First-principles data

Task: estimate the HSE result for Li4MoO5 (space group I4).
Answer: theoretical band gap 4.41 eV

Q: What does r²SCAN give for orthorhombic AgGaTeSe (space group Pmm2, orthorhombic)?
A: The volume is 27.7 Å³/atom.

Task: estimate the r2SCAN+rVV10 result for tetragonal Tl<sub>2</sub>PtTiSe<sub>4</sub> (space group I4/mcm, tetragonal).
Answer: hole mass in the heaviest direction 0.896 mₑ, holes' distance to the next band at their edge 0.74 eV, mean mass of the heavier carrier 0.64 mₑ and contrast between the electrons' and the holes' directions 2.1

Task: estimate the HSE result for KCaBr3 (space group Cmcm).
Answer: theoretical least direct gap 5.79 eV

Task: estimate the rev-vdW-DF2 result for AlI4 (space group P21).
Answer: volume 43.1 Å³/atom

Q: What does r²SCAN give for rhombohedral TlInO<sub>2</sub> (space group R-3m, rhombohedral)?
A: The volume is 15.5 Å³/atom.

Q: What does the Bethe-Salpeter equation (on r2SCAN's bands) give for monoclinic CaSiN<sub>2</sub> (calcium silicon nitride) (space group Cc, monoclinic) (gap: G0W0)?
A: The binding energy of the lowest singlet exciton by the Bethe-Salpeter equation is 0.592 eV, the height of the first bright exciton above the lowest singlet is 54 meV, the separation of the lowest singlet from the first that isn't dark is 0.000 meV, the total oscillator strength of the first bright exciton is 0.68 per nm³, the best-polarised oscillator strength of the first bright exciton is 2.0 per nm³ and the height of the lowest singlet exciton above the lowest triplet is 115.4 meV.

Task: estimate the GGA-PBE result for LiMg2In (space group I4/mmm).
Answer: volume 21.5 Å³/atom

Q: What does r²SCAN give for orthorhombic KAg<sub>2</sub>AuO<sub>2</sub> (space group Ibam, orthorhombic)?
A: The density is 7.48 g/cm³, the energy above competing phases is 101 meV/atom and the cohesive energy is 3.12 eV/atom.

Task: estimate the r²SCAN result for hexagonal Hf<sub>3</sub>Mo<sub>3</sub>Ge<sub>2</sub>As (space group P-62m, hexagonal) (remark: the magnetic order is undecided).
Answer: largest atomic moment 0.20 μB, magnetisation 0.06 T, size of the spin polarisation at Fermi level 33 % and lead of parallel spins over the best other order 1.2 meV per magnetic atom

Q: What does HSE give for K3TlF4 (space group Pm-3m)?
A: The magnetic moment is 0.00 μB/atom.

Q: What does optB86b-vdW give for tetradymite-type Sb<sub>2</sub>Te<sub>2</sub>Se?
A: The volume is 30.8 Å³/atom.
As measured, it has a volume of 30.32 Å³/atom (302 K, diffraction).